DFT results

| Formula | Space group | Case | measured | Theory | Remark | Result |
|---|---|---|---|---|---|---|
| V2SSe3 | P3m1 | -1% equibiaxial strain in (0001) | - | GGA-PBE | - | net magnetic moment 0.27 μB per atom |
| hcp Ni | P63/mmc | spins alternating (0001) planes | - | GGA-PBE | doubtful | density of states within about 0.4 eV of the Fermi level 2.219 states/eV per atom |
| MoSeTe | - | freestanding sheet, biaxial strain ε∥ = +4.5% | - | PET-OMat-S (machine-learned potential) | - | energy relative to the unstrained cell 37.73 meV/atom; mean in-plane stress, positive in tension 3.615 N/m |
| CSiO4 | P-6m2 | - | - | GGA-PBEsol | without LO-TO splitting | highest zone-center phonon frequency 1333 cm⁻¹ |
| CrB-type MoB | - | under 5 GPa pressure | MoB (I41/amd) at ambient pressure: volume = 10.23 Å³/atom (diffraction) | r²SCAN | - | volume 10.2 Å³ per atom |
| CdSnO2 | Cm | - | - | rev-vdW-DF2 | doubtful | density of states within about 0.2 eV of the Fermi level 0.015 states/eV per atom |
| Zn2Cd2S3Se | P3m1 | - | - | GGA-PBE | - | lowest optical phonon at the zone centre (negative if imaginary) 34.43 cm⁻¹ |
| SnSSe | P3m1 | P3m1 site ordering, fraction of unlike pairs = 20% | - | PET-OMat-S+D3(BJ) (machine-learned potential) | - | volume 24.2 Å³ per atom |
| α-LiH2N | I-4 | -4.5% biaxial strain in the (110) plane | - | r²SCAN | doubtful: two programs disagree under PBEsol | hole mass (harmonic mean over directions) 4.334 m_e |
| AuCoTi2P2 | Pmn2_1 | - | - | GGA-PBE | - | formation energy -0.69 eV per atom |
| ScNbC2 | P4/mmm | - | - | GGA-PBEsol | - | volume 11.4 Å³ per atom |
| TiSrO3 | P4mm | - | TiSrO3 (cubic perovskite, Pm-3m): highest zone-centre phonon = 544 cm⁻¹ (single crystal, 300 K, infrared ellipsometry) | LDA | without LO-TO splitting | highest zone-center phonon frequency 560 cm⁻¹ |
| HgZnSeTe | Pmm2 | - | - | Stillinger-Weber (force field) | - | volume 28.0 Å³ per atom |
| CrWNb2N4 | Pmm2 | - | - | optB88-vdW | - | density of states within about 0.4 eV of the Fermi level 0.378 states/eV per atom; spin polarisation near the Fermi level 26.74 %; largest spin moment on one atom 1.133 μB |
| LuYO3 | P3m1 | - | - | LDA | - | mean electron effective mass 0.80 electron masses |
| CsCl-type PdMg | - | +2% uniaxial strain parallel to [001] | - | LAK | doubtful | energy relative to the unstrained cell -0.994 meV/atom |
| AgIn | P-6m2 | +4.5% biaxial strain in the (0001) plane, other dimensions held | - | PET-OMat-S (machine-learned potential) | - | energy relative to the unstrained cell 27.99 meV/atom; mean in-plane stress, positive in tension 3.334 GPa |
| Ag2CuSn | P-6m2 | at 4 GPa | - | r²SCAN | - | lattice constant a 3.003 Å; lattice constant c 17.77 Å; density 9.525 g/cm³; mean distance to the nearest neighbour 2.754 Å; shortest distance from Ag to its first shell of neighbours 2.650 Å; longest distance from Ag to its first shell of neighbours 3.055 Å |
| Ta2BaLi2O7 | I4/mmm | +1.5% uniaxial strain parallel to [110] | - | vdW-DF-cx | - | hole mass (harmonic mean over directions) 1.380 m_e |
| Al2GaInO6 | R3 | +2.4% uniaxial strain parallel to [0001] | - | PBEsol+D3 | - | calculated smallest direct gap 3.011 eV |
| VTaF | Cm | +2% equibiaxial strain in (001) | - | LDA | - | longest distance from V to its first shell of neighbours 2.190 Å; strain normal to the (001) plane -1.435 % |
| TlSe-type TlInTe2 | - | - | - | WC | - | calculated smallest direct gap 0.410 eV |
| Cu4Ag2PtNi | P4/mmm | +1.2% equibiaxial strain in (001) | - | PET-OMAD-S (machine-learned potential) | - | energy relative to the unstrained cell 1.117 meV/atom; mean in-plane stress, positive in tension 1.213 GPa |
| Sr2PbZrO6 | Fm-3m | - | - | GGA-PBE | - | hole mass (harmonic mean over directions) 1.312 m_e |